{"formula": "GaAlN2", "sg": "R3m", "case": "-1.6% equibiaxial strain in (0001)", "xc": "PBEsol", "lattice constant a [Å]": 3.090, "lattice constant c [Å]": 15.48, "density [g/cm³]": 4.853, "mean distance to the nearest neighbour [Å]": 1.894, "shortest distance from Al to its first shell of neighbours [Å]": 1.884, "longest distance from Al to its first shell of neighbours [Å]": 1.888}
{"formula": "chalcopyrite lithium gallium ditelluride", "case": "0.5 GPa", "xc": "PBEsol", "lattice constant a [Å]": 6.278, "lattice constant c [Å]": 11.72, "density [g/cm³]": 4.770, "mean distance to the nearest neighbour [Å]": 2.638, "shortest distance from Te to its first shell of neighbours [Å]": 2.616, "longest distance from Te to its first shell of neighbours [Å]": 2.705, "expt.": "LiGaTe2 (chalcopyrite, I-42d) at ambient pressure: a = 6.338, c = 11.701 Å (300 K, powder XRD)"}